Calculated properties

Cs3RbSe2 (Fmmm) by HSE06 => calculated band-gap energy 2.54 eV
Cd2Pb3S3Se2 (Imm2) by PET-OMAD-S (machine-learned potential) => volume per atom 31.9 Å^3/atom
CrCo7 (P-6m2) by LDA (remark: doubtful) => orbital contribution to the magnetic moment of the most magnetic element -0.002 μB, ν_VRH 0.270, longitudinal sound speed in the polycrystalline material 6.915 km/s, vt (polycrystal) 3.881 km/s, ΘD (elastic) 598.6 K
Pb2Ta2O7 (C2/m) by M05-2X => calculated lowest direct band-gap energy E_dir 7.152 eV
USSe (Pnma) by rVV10 => calculated band-gap energy 0.00 eV
Cu2IrAl3 (P4/mmm) by SCAN => electronic density of states near the Fermi level (within about 0.2 eV) 0.295 states/eV per atom
Nb4Ni (Fmmm) by SevenNet-0 (machine-learned potential) => heat of formation -0.04 eV/atom
BaBi2Nb2O9 (I4/mmm) by r2SCAN => E_onset (α = 10 μm⁻¹) 3.550 eV, reflectivity at 589 nm 19.62 %, real part of the complex refractive index at 589 nm 2.590, Im(ñ) at 589 nm 0.000, real part of the complex refractive index at 193 nm 1.826, Im(ñ) at 193 nm 1.669
TaNb5C6 (R32), -0.5% biaxial strain in the (0001) plane by PBEsol => volume per atom 12.8 Å^3/atom
melilite-type Ba2CdGe2O7 by HSE06 => calculated band-gap energy 4.61 eV
ZrRhPdCu (Pmmm) by LDA => calculated band-gap energy 0.00 eV
Ca2CoNi3 (C2/m), +3.6% uniaxial strain along [010] by SevenNet-0 (machine-learned potential) => strain energy Es 5.154 meV/atom, tension-positive uniaxial stress 2.920 GPa
C6H10S2 (P21/c), -1.5% biaxial strain in the (001) plane by r²SCAN+D3(BJ) => calculated band-gap energy 3.58 eV
Zr6FeCd5 (Immm) by PBEsol => volume per atom 20.0 Å^3/atom
Cd6SSeTe4 (P3m1) by PBEsol (remark: doubtful: the gap is so narrow that the bands may be inverted) => direction-averaged hole mass mh (harmonic mean) 0.121 m_e
Ti7Ru (I4/mmm) by MACE-MPA-0 (machine-learned potential) => elastic stiffness coefficient c44 23.36 GPa, ν_VRH 0.402, longitudinal sound speed in the polycrystalline material 5.456 km/s, vt (polycrystal) 2.211 km/s, ΘD (elastic) 293.7 K
Ni3Li3Ga2 (Pmmm) by PBEsol => volume per atom 11.7 Å^3/atom
CoPdSi4 (P4/mmm) by PET-OMat-S (machine-learned potential) => elastic stiffness coefficient c44 47.98 GPa, ν_VRH 0.354, longitudinal sound speed in the polycrystalline material 5.952 km/s, vt (polycrystal) 2.833 km/s, ΘD (elastic) 390.4 K
C15 PuRu2 by PBEsol => electronic density of states near the Fermi level (within about 0.2 eV) 2.484 states/eV per atom, degree of spin polarisation around EF 56.85 %, maximum local spin moment 4.577 μB
TaSn3SSe7 (P3m1) by BEEF-vdW => electronic density of states near the Fermi level (within about 0.4 eV) 0.246 states/eV per atom
Li2PtBr6 (Fm-3m) by SevenNet-0+D3(BJ) (machine-learned potential) => frequency of the lowest Γ-point optical mode (negative values denote imaginary frequencies) -222.7 cm^-1
Cr2AlInSe6 (Cm), spins ferromagnetic by LDA => maximum local spin moment 2.795 μB
YRu3AlP (P-6m2) by MGGAC (remark: doubtful) => electronic density of states near the Fermi level (within about 0.2 eV) 0.857 states/eV per atom
bismuth oxyfluoride (R-3m) by HSE06+D3(BJ) => calculated band-gap energy 4.02 eV; vs experiment: BiOF (P4/nmm): optical gap = 3.67 eV (from a Tauc plot for an indirect gap, at an unstated temperature, by diffuse reflectance, on a powder)